CdZn3Se2Te2 [Pm] by PET-MAD-S 1.6 (machine-learned potential) → incompressibility 49 GPa
rhombohedral AgPt2Zn2Ga2 [R-3m] by SCAN → D(E) averaged from about 0.2 eV below to about 0.2 eV above E_F 0.269 states/eV per atom
triclinic SeTe2 [P1] by r2SCAN+D3(BJ) → lowest optical phonon frequency at Γ (imaginary shown as negative) 46.63 cm-1
cubic VRu3 [Pm-3m] by DFT-PBEsol → D(E) averaged from about 0.2 eV below to about 0.2 eV above E_F 1.143 states/eV per atom, mean carrier speed at the Fermi energy 4.360 10⁵ m/s, Hill-averaged shear modulus G_H 158.5 GPa, polycrystalline Young's modulus (Hill) 405.4 GPa, elastic tensor component C11 454.2 GPa, elastic tensor component C12 231.6 GPa
rhombohedral ZnPbF6 [R-3], +3% [1-100] uniaxial strain by DFT-r2SCAN → V/N 14.1 Å^3/atom [experiment: unstrained ZnPbF6 (R-3): volume = 13.86 Å³/atom (diffraction)]
Na3Ag2AuF6 [C2/m] by DFT-r2SCAN → formation enthalpy -2.00 eV per atom
orthorhombic iron monoaluminide (FeAl) [Imma], under biaxial strain of +3% in the (001) plane by DFT-r2SCAN → net magnetization 1.14 μ_B/atom
Ir2CuGa [Fm-3m] by DFT-r2SCAN → lowest optical phonon frequency at Γ (imaginary shown as negative) 126.0 cm-1
rhombohedral YSc5AlN7 [R3m], -3% strain along the [1-100] axis, no transverse cell relaxation by r2SCANh → calculated VBM–CBM gap 0.91 eV
tetragonal AgCd2GaTe4 [I-42m] by DFT (LDA) → V/N 31.4 Å^3/atom
tetragonal NbRuCo2 [P4/mmm] by DFT (LDA) → V/N 12.2 Å^3/atom
SiGeSe4O12 [P-1] by DFT-r2SCAN → relative permittivity ε_r (electronic contribution, averaged over directions) 3.291, long-wavelength refractive index n_∞ averaged over polarisation directions 1.814
TaSb4 [C2/c] by DFT-PBEsol → ρ 8.085 g cm⁻³, average nearest-neighbour interatomic distance 2.735 Å, cell parameter a 6.451 Å, cell length b 13.21 Å, cell length c 6.825 Å, lattice parameter β (conventional cell) 109.3 deg
SrInAlGe2 [P3m1] by DFT-PBEsol (remark: doubtful) → phonon-limited basal-plane resistivity at 300 K 46.83 micro-ohm cm, ρ_ph(300 K) along c 102.2 micro-ohm cm, electron-phonon coupling strength λ 0.222, electron mean free path (EMFP) at 300 K 12.76 nm
orthorhombic In2AlBAs4 [Amm2], at 4 gigapascals by PET-OMAD-S (machine-learned potential) → V/N 21.6 Å^3/atom
cubic Ba2CdSbO6 [Fm-3m] by DFT-PBEsol (remark: without LO-TO splitting) → highest phonon wavenumber at q = 0 (without LO–TO splitting) 661 cm-1
monoclinic Ca3Al2As4 [C2/c], +2.4% biaxial strain in (010), no Poisson relaxation by DFT-PBEsol → lowest optical phonon frequency at Γ (imaginary shown as negative) 56.88 cm-1
cubic TaRuCoZn [F-43m] by DFT (LDA) → D(E) averaged from about 0.2 eV below to about 0.2 eV above E_F 0.163 states/eV per atom, mean carrier speed at the Fermi energy 3.786 10⁵ m/s
BaCdGa2Al [I-4m2] by DFT-r2SCAN → ρ 5.838 g cm⁻³, average nearest-neighbour interatomic distance 2.843 Å, cell parameter a 4.555 Å, cell length c 11.41 Å, average of the 4 shortest interatomic distances from the Cd site 2.751 Å
tetragonal Ti2ZnGa [P4/mmm] by PET-MAD-S 1.6 (machine-learned potential) → incompressibility 111 GPa
rhombohedral MgCdZnS3 [R3m] by evGW0@PBEsol → calculated smallest direct gap 2.988 eV
orthorhombic Mo2PtNi [Pmm2] by DFT-r2SCAN → D(E) averaged from about 0.2 eV below to about 0.2 eV above E_F 0.759 states/eV per atom, mean carrier speed at the Fermi energy 3.544 10⁵ m/s, Drude plasma energy ħω_p averaged over directions 5.034 eV, direction-averaged ρλ 9.095 10⁻¹⁶ Ω m²
orthorhombic SrCaRh4Sn4 [Cmmm], +1.5% [001] uniaxial strain by DFT-r2SCAN → calculated VBM–CBM gap 0.00 eV
MgCd2Zn2O5 [R3m], -2% biaxial strain in the (10-10) plane by DFT-r2SCAN → strain energy 5.650 meV per atom, mean biaxial stress (tension positive) -3.320 GPa
tetragonal BaCoNiSb2 [I-4m2] by DFT-PBEsol → D(E) averaged from about 0.2 eV below to about 0.2 eV above E_F 0.953 states/eV per atom, degree of spin polarisation around E_F -34.25 %, maximum atom-resolved spin moment 0.739 μ_B
orthorhombic YPdHgGe2 [F222] by PET-OMat-S (machine-learned potential) → V/N 20.2 Å^3/atom
In4GaPSb4 [R3m] by PET-OMAD-S (machine-learned potential) → Hill-averaged shear modulus G_H 21.80 GPa, polycrystalline Young's modulus (Hill) 56.35 GPa, elastic tensor component C11 77.73 GPa, elastic tensor component C12 29.56 GPa, elastic tensor component C13 26.19 GPa, elastic tensor component C33 88.15 GPa
orthorhombic CoTeI [Pmmn], +0.8% [100] uniaxial strain by DFT (LDA) → V/N 25.1 Å^3/atom
monoclinic vanadium tetraphosphide (VP4) [C2/m] by HISS → D(E) averaged from about 0.2 eV below to about 0.2 eV above E_F 0.204 states/eV per atom
tetragonal Cu2GaAlS4 [I-42m] by DFT-HSE06 → calculated VBM–CBM gap 2.17 eV
tetragonal CdAu2Al [P4/mmm] by DFT-PBEsol → formation enthalpy -0.29 eV per atom
tetragonal tetrapalladium sulfide (Pd4S) [P-42_1c], +2% [110] uniaxial strain by DFT-PBEsol → V/N 14.5 Å^3/atom